Calculated properties

TaSnSe4 (space group P2/m), sheet, 2 layers
functional: DFT (LDA)
work function φ: 5.70 eV

silicon(IV) oxide (SiO2) (space group I41/amd)
functional: HSE06@PBE
calculated smallest valence-to-conduction band gap at the same k-point: 8.937 eV
experimental value: SiO2 (P42/mnm): optical gap = 8.75 eV (single crystal, 290 K, optical absorption threshold)

zinc silicon nitride (ZnSiN2) (space group P3m1), Si_i^{0} defect, 36-site supercell
functional: HSE06@PBE
calculated largest eigenvalue gap in the neighborhood of the Fermi level: 1.325 eV
calculated highest occupied to lowest unoccupied eigenvalue gap: 1.325 eV

Ti2VC3 (space group Immm)
functional: DFT (LDA)
remark: doubtful: it includes the strain energy of another functional's geometry
formation energy: -0.86 eV atom⁻¹

MoSeTe (space group P63mc), sheet, 4 layers
functional: PBE+D3(BJ)
cleavage energy Ecl: 0.70 J m⁻²

wurtzite AgBr (space group P63mc), (11-20) surface, 8.7 Å film
functional: PBE0+D3(BJ)
calculated smallest valence-to-conduction band gap at the same k-point: 3.628 eV
experimental value: bulk AgBr (phase not stated): smallest direct gap = 4.44 eV (4.2 K, exciton peak plus binding energy, optical absorption)

TiSn2SiO8 (space group P3m1)
functional: DFT-PBEsol
volume per atom: 24.3 Å^3/atom

GeSi4 (space group C2/m), (100) slab, hydrogen-terminated film, 11.3 Å thick
functional: rSCAN
calculated bandgap energy: 1.35 eV
experimental value: Si0.8Ge0.2 (alloy, amorphous): optical gap = 1.62 eV (film, hydrogenated (a-Si1-xGex:H), glow discharge)

SnGeSeTe (space group Pmc21), 2D sheet, 1 monolayer
functional: HSE06@PBE
calculated bandgap energy: 1.16 eV

Bi2Sb2Se3Te3 (space group R3m), As_Te defect (site 2 of 3), site fraction 1/12
functional: DFT-r2SCAN
remark: doubtful: it includes the strain energy of another functional's geometry
substitution energy: 0.96 eV

In3GaSe2S2 (space group R3m), Te substituting for Se (next to 3 In), 1 in 8
functional: PET-OMat-S (machine-learned potential)
remark: doubtful: it includes the strain energy of another functional's geometry
substitution energy: 0.58 eV

CoPt2Ni (space group Pmmm), (110) slab, 4.3-Å-thick slab
functional: BLYP
N(E) within ~0.2 eV of EF: 1.522 states/eV per atom
spin polarization near EF: -56.50 %
largest on-site spin moment: 1.960 Bohr magnetons

TiSnSi2O8 (space group Immm), B_Si defect, site fraction 1/6
functional: DFT (LDA)
net spin magnetic moment per cell: 0.996 Bohr magnetons
largest on-site spin moment: 0.512 Bohr magnetons

gadolinium monoantimonide (GdSb), (001)-oriented film, thickness ~9 Å, Lu replacing the outermost Gd atoms
functional: DFT (LDA)
largest on-site spin moment: 6.773 Bohr magnetons

CaCdS2O8 (space group Amm2)
functional: vdW-DF2
remark: doubtful: it includes the strain energy of another functional's geometry
formation energy: -1.65 eV atom⁻¹

GeSb2STe3 (space group R3m), 2D sheet, 1 monolayer
functional: rev-vdW-DF2
formation energy: -0.09 eV atom⁻¹

IrCu2Al3 (space group Cmmm)
functional: DFT-PBEsol
unit-cell parameter a: 4.199 Å
lattice constant b: 12.54 Å
lattice constant c: 2.978 Å
D_calc: 8.477 g/cm^3
average nearest-neighbor distance: 2.554 Å
shortest interatomic contact: 2.550 Å

MoIr (space group R-3m), (10-10) slab, 5.5-Å-thick slab
functional: r²SCAN+rVV10
remark: doubtful: it includes the strain energy of another functional's geometry
surface energy: 3.22 J m⁻²

nickel disilicide (NiSi2) (space group Fm-3m)
functional: DFT-r2SCAN
N(E) within ~0.4 eV of EF: 0.270 states/eV per atom

δ-tungsten mononitride, (11-20) slab, 5.7-Å-thick slab
functional: DFT-PBEsol
remark: doubtful
N(E) within ~0.2 eV of EF: 0.364 states/eV per atom

hafnium zirconate (HfZrO4) (space group P-4m2), Vac_O^{0} defect (next to 2 Zr), referenced to the elemental phases, 24 atoms per supercell, biaxial ε∥ = -1% in (001)
functional: DFT-PBEsol
E_form: 6.01 eV

CoAg (space group R-3m), (11-20) slab, 6.8-Å-thick slab
functional: revPBE
total magnetic moment per atom: 0.91 Bohr magnetons per atom

Li5TlIn (space group R3m), (11-20) surface, 4.6 Å film
functional: DFT-r2SCAN
work function φ: 2.95 eV

CuInW2O8 (space group C2/c)
functional: DFT-PBEsol
hole effective mass mh* harmonically averaged over directions: 1.510 m0

GeSb2SeTe3, sheet
functional: DFT-PBE
remark: doubtful
valence band maximum below the vacuum level: 4.91 eV

Si2GeC (space group P1), Vac_C^{0} defect (site 2 of 3), supercell size: 36 atoms, reference: pure elements
functional: DFT-PBEsol
E_form: 1.39 eV

CaMg2Bi2 (space group P-3m1), (11-20) slab, 9.5-Å-thick slab
functional: DFT-PBEsol
average nearest-neighbor distance: 2.949 Å
slab thickness d between the centres of the outermost atoms: 7.518 Å
shortest interatomic contact: 2.878 Å

CsRbSnI2Br4 (space group I-4m2)
functional: PET-OMAD-S (machine-learned potential)
formation energy: -1.26 eV atom⁻¹

CaZrSi2, (010)-oriented film, thickness ≈ 8 Å, indices referred to the ordered cell, Ba substituted for the outermost Ca
functional: DFT-PBE
calculated bandgap energy: 0.00 eV

W3MoGeSi7 (space group Pmm2), Ge_Si^{0} defect (site 1 of 5), supercell size: 24 atoms, reference: pure elements
functional: LAK
remark: doubtful: it includes the strain energy of another functional's geometry
E_form: 0.80 eV

Cd2MnS3 (space group Imm2), (010) slab, 12.1-Å-thick slab
functional: DFT-PBEsol
CBM depth below vacuum: 4.45 eV

ScAlN2 (space group P4/mmm), (110) slab, 17.2-Å-thick slab
functional: DFT-PBEsol
valence band maximum below the vacuum level: 3.66 eV